CeRh2As2 (P4/nmm): calculated and measured properties

Lattice constant a
- expt.: 4.283 Å (CaBe2Ge2-type tetragonal, 300 K, x-ray diffraction)
- expt.: 4.28 Å (tetragonal CaBe2Ge2-type, 294 K, powder x-ray diffraction with LaB6 standard)
- expt.: 4.28 Å
- expt.: 4.282 Å (tetragonal CaBe2Ge2-type, x-ray diffraction with Rietveld refinement)
- calculated, DFT (PBE): 4.284 Å

Lattice constant c
- expt.: 9.85 Å (CaBe2Ge2 type)
- expt.: 9.865 Å (CaBe2Ge2-type tetragonal, 300 K, x-ray diffraction)
- expt.: 9.861 Å
- expt.: 9.862 Å (tetragonal CaBe2Ge2-type, 294 K, powder x-ray diffraction with LaB6 standard)
- calculated, DFT (PBE): 9.975 Å

Band gap
- expt.: 0 eV (a metal, no gap)
- calculated, r2SCAN meta-GGA: 0.00 eV
- calculated, DFT (PBE): 0.00 eV